DFT results

When MgCd₂O₃ (P3̄m1) is calculated with HSE, the calculated band gap is 2.09 eV. We ran evGW0 on GeSiS₄ (I4̄) and found that its calculated band gap is 4.26 eV. When In₇GaSb₈ (F4̄3m) is calculated with HSE (remark: without spin-orbit coupling), the calculated band gap is 0.26 eV. When AgBiO₂ (P2₁/m) is calculated with optB86b-vdW, the calculated band gap is 1.23 eV. When Sr23PbHf4O32 (Cmmm) is calculated with r²SCAN, the calculated band gap is 3.41 eV. When Cu3Sn (Pmmn) is calculated with BEEF-vdW, the calculated band gap is 0.00 eV. Measurements on Cu3Sn (Cmcm) find a band gap of 0 eV (metallic, no gap). We ran HSE on Ca8ZrTi7O24 (I4/m) and found that its calculated band gap is 3.98 eV. When Li₄Pd₃Ga (Im3̄m) is calculated with r²SCAN, the calculated band gap is 0.00 eV. We ran HSE on LiNb₂O₅ (Cmcm) and found that its calculated band gap is 0.63 eV. When wurtz-kesterite Li₂ZnSnS₄ is calculated with HSE, the calculated band gap is 3.36 eV. In the lab, it shows a band gap of 2.87 eV (powder, diffuse reflectance). When BiInTe (Pnma) is calculated with G0W0 with spin-orbit coupling, the calculated band gap is 0.51 eV. When AgHg2GaTe4 (I-42m) is calculated with HSE06+D3, the calculated band gap is 0.73 eV. When DyRh3B (Pm-3m) is calculated with GGA-PBEsol (remark: 4f levels left out), the calculated band gap is 0.00 eV. We ran r2SCANh on Mg2CdTe3 (Cc) and found that its calculated band gap is 2.89 eV. When cubic MoF₆ is calculated with HSE06+D3, the calculated band gap is 6.27 eV. We ran r2SCAN+rVV10 on Ca₂Cd₃Se₅ (I4̄m2) and found that its calculated band gap is 1.78 eV. When Ge2TeSe (R-3m) is calculated with r2SCANh, the calculated band gap is 0.50 eV. We ran HSE on Sr₂Al₆O₁₁ (Pnnm) and found that its calculated band gap is 5.93 eV. We ran HSE on Mg2Ge2As3P (C2) and found that its calculated band gap is 1.77 eV. When Ti3MoRe2 (Cmmm) is calculated with r²SCAN, the calculated band gap is 0.00 eV. When CuTaO₃ (C2/m) is calculated with HSE, the calculated band gap is 2.98 eV. Measurements on CuTaO3 (R-3c) find a band gap of 2.23 eV (powder, diffuse reflectance). When Zn8WP8Se7S16 (Cm) is calculated with HSE, the calculated band gap is 1.30 eV. We ran HSE on NiTa2O6 (P42/mnm) and found that its calculated band gap is 4.44 eV. We ran DD-r2SCANH with spin-orbit coupling on K₄Hf₅O₁₂ (P3̄m1) and found that its calculated band gap is 5.89 eV.